Computed values

Within PBE, CaClF (P6_3/mmc) is found to have a volume of 18.7 A^3/atom. In experiments on CaClF (P4/nmm), the volume is 17.23 Å³/atom (diffraction).
WRh (P-6m2) was studied in LDA, where its bulk modulus K equals 333 GPa.
In3GaP4 (P-4m2) (+1.6% biaxial strain in the (001) plane, other dimensions held) was studied in HSE06@PBE, where its computed lowest direct bandgap equals 1.079 eV. Experiment gives In0.75Ga0.25P (P63mc) a band gap of 1.6 eV (nanostructure, 10 K, photoluminescence assigned to band-to-band emission).
Cd4Hg2S5Se (P3m1) was studied in HSEsol, where its computed lowest direct bandgap equals 1.072 eV.
Fe2MnNi3 (P4/mmm) (+1.6% (001) biaxial strain, out-of-plane dimension fixed) was studied in LDA, where its computed energy band gap equals 0.00 eV.
CHfSiSn (Cm) (at a pressure of 0.5 GPa) was studied in r2SCAN, where its average DOS within approximately ±0.4 eV of the Fermi level equals 0.423 states/eV per atom.
Within PBE, HgPb4S6Sn (P-3m1) is found to have an E_form of -0.43 eV/atom.
Within PBEsol, O5SnW (Cc) is found to have a Voigt–Reuss–Hill shear modulus of 53.95 GPa, a Hill Young's modulus EH of 136.5 GPa, a Poisson's ratio (Voigt–Reuss–Hill average) of 0.265, a polycrystalline P-wave velocity of 4.761 km/s and a shear sound speed (polycrystalline) of 2.691 km/s.
Within WC, InRbS2 (I4/mcm) is found to have a volume of 26.9 A^3/atom. In experiments on InRbS2 (C2/c), the volume is 29.33 Å³/atom (diffraction).
FeNiPdPt (R3m) was studied in EAM (force field), where its frequency of the lowest Γ-point optical mode (negative values denote imaginary frequencies) equals 65.36 cm⁻¹.
WMoN2 (P-3m1) (+0.5% uniaxial strain along [0001]) was studied in PBE, where its unit-cell parameter a equals 2.853 angstrom, its lattice parameter c equals 5.780 angstrom, its mass per unit volume equals 12.54 g/cm3, its ⟨dNN⟩ equals 2.189 angstrom, its shortest Mo–X distance (X in the first shell) equals 2.196 angstrom and its first-shell Mo bond distance (max.) equals 2.196 angstrom.
Cu was studied in BLYP, where its average DOS within approximately ±0.2 eV of the Fermi level equals 0.308 states/eV per atom and its mean carrier speed at the Fermi energy equals 11.02 10⁵ m/s.
Within PBEsol, GeSSeSn (R3m) (at a pressure of 4 GPa) is found to have a volume of 21.3 A^3/atom.
Within PBE, GeHfO4 (Cmmm) is found to have an effective mass of electrons of 0.35 m_0.
Within MACE-MPA-0 (machine-learned potential), CrNbN2 (P3m1) is found to have a bulk modulus K of 182 GPa.
Within PBEsol, 27R-CSi (+1.6% strain along [11-20], no Poisson relaxation) is found to have an effective mass of electrons of 0.39 m_0. In the lab, unstrained CSi (phase not stated) shows an electron mass of 0.6 m_e (mean value).
Within RPBE, BaO6SrTi2 (P4/mmm) (uniaxial [100] strain of -1.2%) (remark: doubtful) is found to have a directional harmonic mean hole mass ⟨1/mh*⟩⁻¹ of 1.202 m_0.
Al4Co2MoW (Pmm2) was studied in PBE (remark: not the ground state), where its E_form equals -0.10 eV/atom.
Within r2SCAN, CNV2 (P4/mmm) is found to have an average DOS within approximately ±0.2 eV of the Fermi level of 0.648 states/eV per atom and a mean carrier speed at the Fermi energy of 4.731 10⁵ m/s.
Within PBE+D3, AlCl3 (C2/m) ((001) in-plane biaxial strain of -0.75%) is found to have an E_strain of 0.655 meV atom⁻¹ and a half-trace of the in-plane stress tensor (compression negative) of -0.721 GPa.
Within PET-MAD-S 1.6+D3(BJ) (machine-learned potential), GaIn3Te4 (Pm) is found to have a volume of 33.9 A^3/atom.
A freestanding sheet of OPb (uniaxial ΔL/L0 = +3% along the in-plane direction orthogonal to a shortest lattice vector) was studied in HSE06@PBE, where its computed energy band gap equals 3.56 eV.
Within PBEsol, Zr2V2GeSi (P4mm) is found to have an E_form of -0.78 eV/atom.
Within MACE-MPA-0 (machine-learned potential), C2SiTi (P3m1) is found to have a Voigt–Reuss–Hill shear modulus of 55.51 GPa, a Hill Young's modulus EH of 148.9 GPa, a C11 of 284.9 GPa, a C12 of 125.5 GPa, a C13 of 134.4 GPa and a C33 of 147.0 GPa.